First-principles data

In the lab, unstrained FRb (Fm-3m) shows a volume of 22.43 Å³/atom (diffraction). According to DFT-PBEsol, B1 FRb (-1% uniaxial deformation along [001]) has a volume of 22 Å³/atom.
When unstrained GaHSiSr (P3m1) is measured, the volume is 19.00 Å³/atom (diffraction). At the DFT-HSE06 level, GaHSiSr (P3m1) ((10-10) in-plane biaxial strain of +1.2%) shows a volume of 19 Å³/atom.
According to DFT-r2SCAN, IrPt$_{5}$ (C2/m) (at a pressure of 12 GPa) has a volume of 15 Å³/atom.
At the DFT-r2SCAN level, Ag$_{4}$As$_{2}$Cd (R-3m) shows a volume of 19 Å³/atom.
At the DFT-HSE06 level, AuGa$_{2}$MnRh$_{2}$Ti$_{2}$ (P-4m2) shows a volume of 14 Å³/atom.
At the GAM level, NiPdIn2 (Pmm2) (-0.5% biaxial strain in the (001) plane) shows a volume of 17 Å³/atom.
According to DFT-PBEsol, AlCoNiTi (P4$_{2}$/mmc) has a volume of 12 Å³/atom.
As measured, Bi4Ge3O12 (I-43d) has a volume of 15.34 Å³/atom (diffraction). At the MACE-MPA-0+D3(BJ) (machine-learned potential) level, Bi4Ge3O12 (I4/mmm) shows a volume of 12 Å³/atom.
According to DFT-PBEsol, Cd$_{2}$InSc$_{3}$ (P4/mmm) has a volume of 21 Å³/atom.
According to DFT-r2SCAN, Ga$_{2}$Mg$_{3}$Pd$_{4}$ (P-3m1) has a volume of 15 Å³/atom.
At the DFT-HSE06 level, CoMo$_{5}$Ta$_{2}$ (Pmmm) shows a volume of 16 Å³/atom.
At the MACE-MPA-0 (machine-learned potential) level, As$_{2}$Ga$_{2}$NSb (Imm2) shows a volume of 21 Å³/atom.
At the PET-OMat-S (machine-learned potential) level, CrPt (P4/mmm) (-1% uniaxial deformation along [001]) shows a volume of 13 Å³/atom.
At the DFT-r2SCAN level, CdAl4SbAs3Se (Pm) (+0.75% biaxial strain in the (100) plane) shows a volume of 25 Å³/atom.
According to PET-OMat-S (machine-learned potential), AsHf$_{2}$Mg$_{2}$Sb (Cmcm) ((001) in-plane biaxial strain of -0.5%) has a volume of 22 Å³/atom.
According to PET-OMAD-S (machine-learned potential), AsAuCa (P-6m2) has a volume of 22 Å³/atom.